First-principles data

YGaAl2N4 (space group Pmm2), +1.2% uniaxial strain along [010] | MACE-MPA-0+D3(BJ) (machine-learned potential) (remark: without LO-TO splitting) | highest zone-center phonon 687 cm⁻¹
In4BAs5 (space group R3m) | PET-OMat-S (machine-learned potential) | lowest optical phonon at the zone centre (negative if imaginary) 32.03 cm⁻¹
Ti2SnAsTe2 (space group P-4m2) | DFT-LDA | density of states within about 0.2 eV of the Fermi level 0.499 states/eV per atom
Zr6CSb (space group R-3) | GGA-PBEsol | volume 20.3 Å³ per atom
ZrTi2Mo (space group P4/mmm) | PET-OMat-S (machine-learned potential) | formation energy -0.03 eV per atom
ZrNiCu4 (space group F-43m) | HISS | density of states within about 0.2 eV of the Fermi level 0.287 states/eV per atom
BaCaZn2Al2 (space group P-3m1) | r2SCAN meta-GGA | lowest optical phonon at the zone centre (negative if imaginary) 62.45 cm⁻¹
LaLuH4 (space group P4/nmm), 2 + 2 superlattice | GGA-PBEsol | phonon-limited resistivity at 300 K 17.4 μΩ cm
MgYScAl (space group F-43m) | HISS (remark: without LO-TO splitting) | highest zone-center phonon 267 cm⁻¹
NbTaC2 (space group R-3m) | GGA-PBEsol | density of states within about 0.2 eV of the Fermi level 0.338 states/eV per atom | mean Fermi velocity 7.488 10⁵ m/s | Drude plasma energy (mean over directions) 7.223 eV | Drude plasma energy (in the basal plane) 7.418 eV | Drude plasma energy (along c) 6.817 eV | resistivity times mean free path, ρλ (mean over directions) 7.903 10⁻¹⁶ Ω m²
LiNbOsPb (space group F-43m) | DFT-LDA | lowest optical phonon at the zone centre (negative if imaginary) 151.4 cm⁻¹ | birefringence (extraordinary less ordinary index) 0.000
KGeP (space group P3m1) | DFT-LDA | formation energy -0.33 eV per atom
hafnium germanate (HfGeO4) (space group Cmmm), at 5 GPa | r2SCAN meta-GGA | volume 10.7 Å³ per atom; vs measured: HfGeO4 (I41/a) at ambient pressure: volume = 10.34 Å³/atom (diffraction)
Pt3Cu5 (space group R-3m) | HSE06 hybrid DFT | formation energy -0.19 eV per atom
SnAgGe (space group F-43m) | r2SCAN meta-GGA | density of states within about 0.2 eV of the Fermi level 0.529 states/eV per atom
B2 CoGa, +2% biaxial strain in the (111) plane | HSE06 hybrid DFT | volume 11.7 Å³ per atom; vs measured: unstrained CoGa (Pm-3m): volume = 11.92 Å³/atom (diffraction)